According to MACE-MPA-0 (machine-learned potential), AlGaNAs (Pmc21, no. 26) (remark: doubtful: it relaxed to a cell whose proportions differ from the given one's by over 8%) has a volume of 16.4 Å³ per atom.

At the DFT-PBEsol level, Ni3NdC (Pm-3m, no. 221) (at p = 4.5 GPa) shows a volume of 12.2 Å³ per atom.

At the DFT-PBE level, CsBaSb4 (Pm) (+0.5% biaxial strain in the (100) plane) shows a volume of 41.4 Å³ per atom.

At the PBE+D3(BJ) level, WMoSe4 (P-6m2) (+2.4% biaxial strain in the (0001) plane) shows a volume of 20.6 Å³ per atom.

Experiment gives CaCu3Pt4O12 (Im-3) a volume of 10.50 Å³/atom (diffraction). At the DFT-PBE level, CaCu3Pt4O12 (Im-3) shows a volume of 11.0 Å³ per atom.

Measurements on HfO2 (P21/c) find a volume of 11.53 Å³/atom (diffraction). At the SevenNet-l3i5 (machine-learned potential) level, ferroelectric orthorhombic HfO2 shows a volume of 11.3 Å³ per atom.

At the r2SCAN+rVV10 level, In4Se3S (P3m1) shows a volume of 28.8 Å³ per atom.

Experimentally, InP (F-43m) has a volume of 25.27 Å³/atom (diffraction). According to GFN1-xTB (tight binding), InP has a volume of 26.7 Å³ per atom.

At the PET-OMat-S (machine-learned potential) level, Al5Cu (Pmmn, no. 59) (at p = 3 GPa) shows a volume of 15.1 Å³ per atom.

At the rev-vdW-DF2 level, Sn2Cd2SeTe3 (Pmm2) (-1.2% uniaxial strain along [001]) shows a volume of 28.8 Å³ per atom.

Experiment gives GaFe3 (Pm-3m) a volume of 12.67 Å³/atom (diffraction). According to DFT-PBE, D03 GaFe3 has a volume of 11.9 Å³ per atom.

According to PET-OMAD-S (machine-learned potential), HfSi7C8 (Pm, no. 6) has a volume of 11.0 Å³ per atom.

At the MACE-MPA-0 (machine-learned potential) level, Sn2Ag3Au3 (Pmm2, no. 25) shows a volume of 19.6 Å³ per atom.

At the DFT-PBE level, NbTaTiN3 (C2/c, no. 15) shows a volume of 10.4 Å³ per atom.

Experimentally, unstrained BN (F-43m) has a volume of 5.91 Å³/atom (diffraction). At the non-SCC DFTB (tight binding) level, w-BN (+1.5% [0001] uniaxial strain) shows a volume of 6.5 Å³ per atom.

At the DFT (r2SCAN) level, GaAl3As3Sb (R3m) shows a volume of 24.4 Å³ per atom.